Formula & Space group & Case & Method & Remark & Ionization potential [eV] & measured \\
\hline
ScSbSTe2 & - & sheet & DFT-r2SCAN & doubtful & 4.58 & - \\
ordered Ga$_{0.6}$Al$_{0.4}$Sb & Imm2 & (100) facet, 6.5-Å-thick slab & DFT-PBEsol & - & 4.67 & - \\
Mg$_3$P$_2$ & P$\bar{3}$m1 & (0001) facet, 13.0-Å-thick slab & LAK & - & 4.04 & - \\
AlNbO4 & Pbcn & (010) surface, 5.6 Å film & DFT-r2SCAN & - & 7.76 & - \\
LaTiTaO$_6$ & P312 & (11$\bar{2}$0) facet, 10.5-Å-thick slab & optB86b-vdW & - & 6.90 & - \\
InAl2As3 & P3m1 & (11-20) surface, 8.3 Å film & HSE06@PBE & - & 5.60 & - \\
zinc blende AlN & - & (110) facet, 15.5-Å-thick slab & DFT-PBEsol & - & 5.74 & AlN (P63mc): ionisation energy = 9.5 eV (air-exposed epitaxial film, unchanged after sputter and anneal, synchrotron ARUPS) \\
CdHg$_2$Te$_3$ & Imm2 & (010) facet, 20.8-Å-thick slab & DFT-PBEsol & - & 4.99 & - \\
hexagonal Na3Bi & P63/mmc & (0001) surface, 14.4 Å film & DFT-HSE06 & - & 3.10 & - \\
Sc4InN5 & I4/mmm & (110) surface, 6.8 Å film & DFT-PBE & - & 3.82 & - \\
ordered Hf$_{0.5}$Zr$_{0.5}$O$_2$ & Pc & (010) facet, 10.5-Å-thick slab & DFT-PBEsol & - & 7.24 & - \\
hexagonal-diamond Ge & P63/mmc & (11-20) surface, 6.0 Å film, hydrogen-capped & DFT-PBEsol & - & 4.95 & - \\
YInSSe$_2$ & R3m & sheet, 3 layers thick & DFT (LDA) & doubtful & 7.09 & - \\
HgZrS3 & R-3c & (11-20) surface, 13.2 Å film & WC & - & 6.11 & - \\
LaYO3 & P3m1 & (11-20) surface, 5.7 Å film & DFT-PBE & - & 3.84 & - \\
BN & P$\bar{6}$m2 & sheet, 3 layers thick & HSE06@PBE & - & 6.60 & - \\
HfSnS$_4$ & Imma & (110) facet, 7.7-Å-thick slab & DFT-PBEsol & - & 6.19 & - \\
MoSe$_2$ & - & neutral antisite Mo on the Se sublattice in a sheet, in-plane strain ε$_{xx}$ = ε$_{yy}$ = -1%, 36 atoms per cell & DFT-PBEsol & doubtful & 4.70 & - \\
chalcopyrite-type ZnSnP$_2$ & - & (110) facet, 7.9-Å-thick slab & PBEsol+D3 & - & 5.17 & ZnSnP2 (I-42d): ionisation energy = 5.2 eV \\
Sn3Ge5S4Se4 & Pm & sheet, 1 layer & rev-vdW-DF2 & doubtful & 4.91 & - \\
VBr3 & R-3 & sheet, 2 layers & DFT-r2SCAN & - & 6.21 & - \\
Ba$_2$Te$_3$ & I4$_1$md & (110) facet, 4.7-Å-thick slab & WC & - & 4.08 & - \\
ordered PtSe$_{0.25}$S$_{1.75}$ & - & sheet & DFT-PBEsol & doubtful & 6.34 & - \\
4H-GaSe & - & sheet, 1L & r2SCAN+D3(BJ) & - & 6.06 & GaSe (phase not stated): ionisation energy = 5.4 eV \\